[r2SCAN meta-GGA] Zn₅TeSe₄ in R3m: energy of formation = -0.78 eV per atom
[r2SCAN meta-GGA] CeIrGe in Pnma: energy of formation = -0.93 eV per atom
[r2SCAN+rVV10] Ga₂AlN₃ in Cmc2₁: energy of formation = -1.02 eV per atom
[r2SCAN meta-GGA] Nb₈Zn in I4/mmm: energy of formation = 0.00 eV per atom
[r2SCAN meta-GGA] MgNi₃B₂ in P6₄22: energy of formation = -0.39 eV per atom
[r2SCAN meta-GGA] ThGeTe in I4/mmm: energy of formation = -1.13 eV per atom
[r2SCAN meta-GGA] FeCo₄ in R-3m: energy of formation = -0.08 eV per atom
[r2SCAN meta-GGA] YZrN2 in R-3m: energy of formation = -1.97 eV per atom
[DFT (PBEsol)] ScHfGaGe₃ in Amm2: energy of formation = -0.60 eV per atom
[r2SCAN meta-GGA] Sc₄AsSe₂ in Cmcm: energy of formation = -1.45 eV per atom
[r2SCAN meta-GGA] Ca₃Pt₄Al₇ in C2/m: energy of formation = -0.93 eV per atom
[HSE06+D3] K2P3 in Fmmm: energy of formation = -0.50 eV per atom
[r2SCAN meta-GGA] Tb₂Ni₂Sn in P4/mbm: energy of formation = -0.59 eV per atom
[r2SCAN+rVV10] Cu₂MgIn₂S₅ in C222₁: energy of formation = -0.83 eV per atom
[r2SCAN+rVV10] Te₅O₄F₂₂ in I4₁/a: energy of formation = -2.01 eV per atom
[r2SCAN meta-GGA] Zr3Si2 in P4/mbm: energy of formation = -0.93 eV per atom [measured: formation enthalpy = -385 kJ/mol (298 K)]
[r2SCAN meta-GGA] LiHoW₂O₈ in P2/c: energy of formation = -2.76 eV per atom
[r2SCAN+rVV10] CuHg2GaS4 in I-42m: energy of formation = -0.44 eV per atom
[r2SCAN meta-GGA] TbPdSn in P-62m: energy of formation = -1.00 eV per atom
[r2SCAN+U+rVV10] Ni₃Fe₂(SeO₃)₆·2H₂O in P-1: energy of formation = -1.13 eV per atom
[r2SCAN meta-GGA] TiRhAs in Pnma: energy of formation = -0.96 eV per atom
[r2SCAN meta-GGA] Ti₃₆F in P-3m1, spin-restricted: energy of formation = -0.09 eV per atom
[HSE06 hybrid DFT] LiCaN in Pnma: energy of formation = -0.63 eV per atom [measured: formation enthalpy = -217 kJ/mol (powder, high-temperature oxide melt drop solution calorimetry)]
[r2SCAN meta-GGA] Zr7RuPd16Ga8 in Fm-3m: energy of formation = -0.66 eV per atom